Calculated properties

DFT-r2SCAN predicts that Ba5Y3Se8 (R-3m) has a bulk modulus of 53 GPa. DFT-r2SCAN gives intermetallic ErHf₂Sn (Cmcm, orthorhombic) a bulk modulus of 87 GPa. DFT-r2SCAN predicts that Sr₂OI₂ (Ibam, orthorhombic) has a bulk modulus of 27 GPa. DFT-r2SCAN gives intermetallic ZrIrAl₅ (P4/mmm, tetragonal) a bulk modulus of 127 GPa. DFT-r2SCAN gives Au (Fm3̄m, cubic) a bulk modulus of 154 GPa. Experiment gives Au (Fm-3m) a bulk modulus of 172 GPa (298 K, adiabatic, polycrystalline average). DFT-r2SCAN predicts that CoGeAs (P2₁/c, monoclinic) has a bulk modulus of 130 GPa. DFT-r2SCAN predicts that Ta₂AlC MAX phase has a bulk modulus of 208 GPa. Measurements on it find a bulk modulus of 251 GPa (by compression in a diamond-anvil cell). DFT-r2SCAN gives intermetallic MgGa₂ (P6₃/mmc, hexagonal) a bulk modulus of 61 GPa. DFT-r2SCAN gives Mn5Ge3 (P63/mcm) a bulk modulus of 104 GPa. DFT-r2SCAN predicts that Lu₆Ge₄O₁₇ (P2/c, monoclinic) has a bulk modulus of 123 GPa. DFT-r2SCAN predicts that intermetallic RhPt₅ (C2/m, monoclinic) (no spin) has a bulk modulus of 274 GPa. DFT-r2SCAN gives intermetallic Fe₅Ni₇ (C2/m, monoclinic) a bulk modulus of 195 GPa. DFT-r2SCAN predicts that intermetallic TaAu₄ (I4/mmm, tetragonal) has a bulk modulus of 169 GPa. r2SCAN+rVV10 gives MgGa₂GeN₄ (I4̄2m, tetragonal) a bulk modulus of 184 GPa. r2SCAN+U predicts that scandium chromium oxide (Sc₄Cr₂O₉) (P3̄c1, trigonal) has a bulk modulus of 198 GPa. r2SCAN+rVV10 predicts that thallium scandium selenide (TlScSe₂) (R3̄m, rhombohedral) has a bulk modulus of 51 GPa.